DFT results

## Ba2AlInO5 [Fmm2]
r2SCAN results
density: 5.891 g/cm3
mean NN distance: 2.052 angstrom
cell parameter a: 7.821 angstrom
length of lattice vector b: 8.369 angstrom
c: 8.553 angstrom
average distance between In and its 5 nearest neighbours: 2.160 angstrom

## GaInLi2Se4 [I-4, No. 82]
HSE06 results
density: 4.294 g/cm3
mean NN distance: 2.475 angstrom
cell parameter a: 5.930 angstrom
c: 11.31 angstrom
average distance from the Se site to its 4 nearest neighbors: 2.531 angstrom

## RbSeTl [F-43m, No. 216]
HSE06 results
density: 5.090 g/cm3
mean NN distance: 3.393 angstrom
cell parameter a: 7.837 angstrom
average distance from the Tl site to its 4 nearest neighbors: 3.393 angstrom

## CoF6Sn [R-3, No. 148]
PBEsol results
density: 4.452 g/cm3
mean NN distance: 1.992 angstrom
c: 13.77 angstrom
average distance from the Sn site to its 6 nearest neighbors: 1.989 angstrom
experimental value: c = 13.93 Å (powder, uncertain last digit)

## Ge2SSeSnTe [Cm, No. 8]
PBEsol results
density: 5.738 g/cm3
mean NN distance: 2.647 angstrom
cell parameter a: 22.05 angstrom
length of lattice vector b: 4.032 angstrom
c: 6.804 angstrom
angle β between the conventional lattice vectors a and c: 105.9 deg

## Lu2SbTe [R3m, No. 160]
r2SCAN results
density: 8.856 g/cm3
mean NN distance: 2.995 angstrom
cell parameter a: 4.196 angstrom
c: 22.11 angstrom
average distance from the Lu site to its 6 nearest neighbors: 3.046 angstrom

## zinc silicate [Cmmm, No. 65]
HSE06 results
density: 5.475 g/cm3
mean NN distance: 1.812 angstrom
cell parameter a: 5.310 angstrom
length of lattice vector b: 8.740 angstrom
c: 2.913 angstrom
average distance from the Si site to its 6 nearest neighbors: 1.834 angstrom
experimental value: Zn2SiO4 (willemite, R-3): density = 4.04 g/cm³ (specific gravity of natural mineral)

## scandium monoselenide [P63mc, No. 186]
r2SCAN results
density: 3.768 g/cm3
mean NN distance: 2.617 angstrom
cell parameter a: 4.111 angstrom
c: 7.463 angstrom
closest interatomic contact involving scandium: 2.617 angstrom

## Zr2PtS4Se2 [P3m1]
r2SCAN+D3(BJ) results
density: 5.498 g/cm3
mean NN distance: 2.535 angstrom
cell parameter a: 3.669 angstrom
c: 17.20 angstrom
average distance from the Zr site to its 6 nearest neighbors: 2.589 angstrom

## Al2As3In2N [Amm2, No. 38]
r2SCAN results
density: 4.982 g/cm3
mean NN distance: 2.267 angstrom
cell parameter a: 4.012 angstrom
length of lattice vector b: 7.856 angstrom
c: 11.05 angstrom
average distance from the N site to its 4 nearest neighbors: 2.166 angstrom

## ClK3O4Te [P-43m, No. 215]
HSE06 results
density: 2.687 g/cm3
mean NN distance: 2.319 angstrom
cell parameter a: 5.970 angstrom
average distance from the K site to its 6 nearest neighbors: 2.949 angstrom

## Na2H2SSe [Pm]
r2SCAN results
density: 2.417 g/cm3
mean NN distance: 1.830 angstrom
cell parameter a: 4.012 angstrom
length of lattice vector b: 4.550 angstrom
c: 6.080 angstrom
angle β between the conventional lattice vectors a and c: 100.1 deg

## Co2Gd2Mn [Immm, No. 71]
PBEsol results
remark: not the ground state
density: 9.445 g/cm3
mean NN distance: 2.556 angstrom
cell parameter a: 3.895 angstrom
length of lattice vector b: 5.215 angstrom
c: 8.436 angstrom
average distance from the Gd site to its 15 nearest neighbors: 3.110 angstrom

## AuGaYZn2 [I-4m2, No. 119]
PBEsol results
density: 8.910 g/cm3
mean NN distance: 2.585 angstrom
cell parameter a: 4.110 angstrom
c: 10.73 angstrom
average distance from the Y site to its 16 nearest neighbors: 3.257 angstrom

## AsBiOSr4 [I4mm, No. 107]
r2SCAN results
density: 5.156 g/cm3
mean NN distance: 2.790 angstrom
cell parameter a: 4.909 angstrom
c: 17.38 angstrom
average distance from the As site to its 9 nearest neighbors: 3.374 angstrom

## hcp silver
r2SCAN results
density: 10.36 g/cm3
mean NN distance: 2.886 angstrom
d_min(Ag–first shell): 2.886 angstrom
longest Ag–X distance (X = first-shell neighbor): 2.920 angstrom
experimental value: Ag (cubic, Fm-3m): density = 10.49 g/cm³

## CoCu2Se2SiTe2 [C2, No. 5]
r2SCAN results
remark: not the ground state
density: 5.590 g/cm3
mean NN distance: 2.416 angstrom
cell parameter a: 12.69 angstrom
length of lattice vector b: 5.725 angstrom
c: 5.706 angstrom
angle β between the conventional lattice vectors a and c: 116.0 deg

## Cu2MgSrZn2 [P-3m1, No. 164]
r2SCAN results
density: 5.289 g/cm3
mean NN distance: 2.692 angstrom
cell parameter a: 4.322 angstrom
c: 7.176 angstrom
average distance from the Cu site to its 7 nearest neighbors: 2.631 angstrom

## Ga4LuY3 [Cm, No. 8]
r2SCAN results
density: 6.383 g/cm3
mean NN distance: 2.808 angstrom
cell parameter a: 8.625 angstrom
length of lattice vector b: 8.084 angstrom
c: 5.792 angstrom
angle β between the conventional lattice vectors a and c: 111.8 deg

## Cu4Ni2Y [I4/mmm, No. 139]
r2SCAN results
density: 8.215 g/cm3
mean NN distance: 2.450 angstrom
cell parameter a: 6.223 angstrom
c: 4.808 angstrom
average distance from the Cu site to its 11 nearest neighbors: 2.621 angstrom

## Cl4Na2Pb [Cmmm, No. 65]
r2SCAN results
density: 3.428 g/cm3
mean NN distance: 2.875 angstrom
cell parameter a: 7.933 angstrom
length of lattice vector b: 11.60 angstrom
c: 4.157 angstrom
avg. 1NN shell distance (Cl site): 2.881 angstrom

## InNi2PdSn2 [Imma, No. 74]
r2SCAN results
density: 8.757 g/cm3
mean NN distance: 2.635 angstrom
cell parameter a: 8.609 angstrom
length of lattice vector b: 9.334 angstrom
c: 5.437 angstrom
average distance between Ni and its 10 nearest neighbours: 2.679 angstrom

## As3Ga3InP [Pm, No. 6]
r2SCAN results
density: 5.129 g/cm3
mean NN distance: 2.430 angstrom
cell parameter a: 6.648 angstrom
length of lattice vector b: 4.037 angstrom
c: 6.993 angstrom
angle β between the conventional lattice vectors a and c: 90.09 deg

## MgScZr2 [I-4m2, No. 119]
r2SCAN results
density: 4.586 g/cm3
mean NN distance: 3.173 angstrom
cell parameter a: 4.487 angstrom
c: 9.054 angstrom
average distance from the Mg site to its 12 nearest neighbors: 3.182 angstrom

## ZrSnO4 [I41md]
r2SCAN results
density: 6.037 g/cm3
mean NN distance: 2.074 angstrom
cell parameter a: 6.814 angstrom
c: 6.492 angstrom
average distance between Sn and its 6 nearest neighbours: 2.078 angstrom
average distance between Zr and its 6 nearest neighbours: 2.104 angstrom

## Ga4Mn [Im-3m, No. 229], -1% isotropic strain within the (001) plane
r2SCAN results
density: 6.497 g/cm3
mean NN distance: 2.402 angstrom
d_min(Mn–first shell): 2.402 angstrom
longest Mn–X distance (X = first-shell neighbor): 2.402 angstrom
strain component in the direction normal to (001): 0.665 %

## CsKSiTe4Zn [I222, No. 23]
HSE06 results
density: 4.542 g/cm3
mean NN distance: 2.805 angstrom
cell parameter a: 7.065 angstrom
length of lattice vector b: 8.871 angstrom
c: 9.052 angstrom
average distance between Cs and its 10 nearest neighbours: 3.773 angstrom

## Bi4Ir4SSe3 [R3, No. 146]
HSE06 results
density: 12.65 g/cm3
mean NN distance: 2.561 angstrom
cell parameter a: 8.834 angstrom
c: 10.92 angstrom
average distance between Se and its 4 nearest neighbours: 2.579 angstrom
average distance between S and its 4 nearest neighbours: 2.529 angstrom

## As3Ba3N8O6P3 [P1, No. 1]
HSE06 results
density: 4.818 g/cm3
mean NN distance: 1.772 angstrom
cell parameter a: 6.466 angstrom
length of lattice vector b: 7.537 angstrom
c: 7.593 angstrom
average distance between P and its 4 nearest neighbours: 1.614 angstrom

## Na3O8P2Y [C2/m, No. 12]
r2SCAN results
density: 3.325 g/cm3
mean NN distance: 1.747 angstrom
cell parameter a: 8.829 angstrom
length of lattice vector b: 5.598 angstrom
c: 7.029 angstrom
angle β between the conventional lattice vectors a and c: 90.31 deg

## LaNbO6Sr2 [C2/m, No. 12]
r2SCAN results
density: 5.503 g/cm3
mean NN distance: 2.142 angstrom
cell parameter a: 10.20 angstrom
length of lattice vector b: 5.969 angstrom
c: 6.018 angstrom
angle β between the conventional lattice vectors a and c: 124.0 deg

## F6FeRb [R-3m, No. 166]
HSE06 results
density: 3.249 g/cm3
mean NN distance: 1.906 angstrom
cell parameter a: 7.721 angstrom
c: 7.583 angstrom
average distance from the Fe site to its 6 nearest neighbors: 1.742 angstrom